Calculated properties

tetragonal ordered GaP0.2As0.8 (#119); hybrid DFT (HSE06); calculated smallest direct gap 1.622 eV [observed: GaP0.2As0.8 (alloy, F-43m): band gap 1.62 eV (300 K)]
rhombohedral ordered InP0.25Sb0.75 (#160); DFT (PBEsol); formation energy -0.07 eV/atom
hexagonal SrAgBi (#186); mBEEF (remark: doubtful: it relaxed to a cell whose proportions differ from the given one's by over 8%); volume 30.5 Å³/atom [observed: SrAgBi (P63/mmc): volume 29.10 Å³/atom (diffraction)]
tetragonal Cu2MnSiSe4 (#121); DFT (PBEsol); shear modulus (Hill average) 23.51 GPa; Young's modulus (Hill average) 63.59 GPa; elastic constant C11 92.38 GPa; elastic constant C12 67.07 GPa; elastic constant C13 59.66 GPa; elastic constant C33 89.86 GPa
tetragonal KSrNb2O6 (#123); OFR2; formation energy -2.86 eV/atom
monoclinic MgAgS2O6 (#12); rMS-RPBEl; formation energy -1.19 eV/atom
monoclinic ScVO4 (#13), under an applied pressure of 3 GPa; WC; calculated smallest direct gap 2.053 eV [observed: ScVO4 (I41/amd) at ambient pressure: optical gap 3.49 eV (77 K, lowest band of the luminescence excitation spectrum)]
triclinic ordered HgSe0.5S0.5 (#1); r²SCAN+D3(BJ); electron effective mass 0.60 m_e
HfTiGe4 (Amm2), +2.4% biaxial strain in the (001) plane; LDA (VWN); calculated band gap 0.00 eV
orthorhombic Ba2CuIrGe6 (#38); DFT (r2SCAN); density 7.507 g/cm³; mean distance to the nearest neighbour 2.676 Å; lattice constant a 6.460 Å; lattice constant b 6.494 Å; lattice constant c 10.19 Å; mean distance from the Ir site to its 5 nearest neighbours 2.479 Å
tetragonal KN3, uniaxial ε_[100] = -3%, ε⊥ = 0; DFT (r2SCAN) (remark: without LO-TO splitting); highest zone-center phonon 2117 cm-1 [observed: unstrained KN3 (I4/mcm): highest zone-centre phonon 2002 cm⁻¹ (infrared)]
hexagonal ZrLiSi (#187); OFR2; density of states within about 0.2 eV of the Fermi level 0.635 states/eV per atom; mean Fermi velocity 2.646 10⁵ m/s